DFT results

| compound | symmetry | case | lab value | method | V/N [Å^3/atom] |
|---|---|---|---|---|---|
| ZnScNb2N5 | C2/m | - | - | r2SCAN | 12 |
| rhombohedral Cr2SiOSe4 | R3m | - | - | r2SCAN+rVV10 | 21 |
| orthorhombic LiTa3N4 | Pnnm | - | - | r2SCAN | 10 |
| rhombohedral Pt2GaB2 | R-3 | - | - | r2SCAN | 13 |
| hexagonal TiRu3O6 | P6/mmm | - | - | r2SCAN+U | 13 |
| Mn2MoO6 | P-1 | - | - | r2SCAN+U | 11 |
| trigonal Rh4O3 | P321 | - | - | r2SCAN | 12 |
| orthorhombic ZnSnWO6 | Pbcn | - | - | r2SCANh | 11 |
| monoclinic GdCu3O3 | P2/c | - | - | r2SCAN | 14 |
| tetragonal HfFe2Pt5 | P4/mmm | - | - | r2SCAN | 15 |
| monoclinic Hf2TiN4 | P2_1/c | - | - | r2SCAN | 11 |
| tetragonal Si3O4N2H2 | I-42m | - | - | r2SCAN+rVV10 | 15 |
| orthorhombic YAlO3 | Imma | - | YAlO3 (P63/mmc): volume = 12.34 Å³/atom (diffraction) | r2SCAN | 10 |
| Ba2Sb2O7 | Imma | - | - | r2SCAN | 15 |
| hexagonal Er2NiAs2 | P6_3/mmc | - | - | r2SCAN | 20 |
| monoclinic Bi2ZnZrO6 | P2_1 | - | - | r2SCAN+rVV10 | 14 |
| trigonal Ru35BeO2 | P3m1 | - | - | r2SCAN | 13 |
| rhombohedral Ni2Pd2Pt | R-3m | - | - | r2SCAN | 14 |
| orthorhombic SnMo2O6 | Pmn2_1 | - | - | r2SCAN+U+rVV10 | 12 |
| CsCl-type PdBe | - | - | volume = 11.13 Å³/atom (diffraction) | r2SCAN | 11 |
| monoclinic LiGeSe | C2/c | - | - | r2SCAN+rVV10 | 22 |
| monoclinic Be4SnS4 | Pm | nonmagnetic calculation | - | r2SCAN+rVV10 | 16 |
| orthorhombic BaZrWN4 | P2_12_12_1 | - | - | r2SCAN | 16 |
| monoclinic CaCl2F8 | C2/m | - | - | r2SCAN | 16 |
| cubic Hf3Mn2GaN | Fd-3m | - | - | r2SCAN | 16 |
| monoclinic In2RuTaO8 | P2/c | - | - | r2SCAN | 12 |
| YMo5 | C2/m | - | - | r2SCAN | 18 |
| trigonal TaSn | P-3m1 | - | - | r2SCAN | 27 |
| monoclinic (CH3F)2(Cl2) | C2/m | - | - | rev-vdW-DF2 | 13 |
| monoclinic Mn2Zn3Sb4 | Pm | - | - | r2SCAN+rVV10 | 23 |
| K3BaY3Te7 | P3m1 | - | - | r2SCAN | 37 |
| triclinic IrO(NO3)2 | P1 | - | - | r2SCAN+rVV10 | 14 |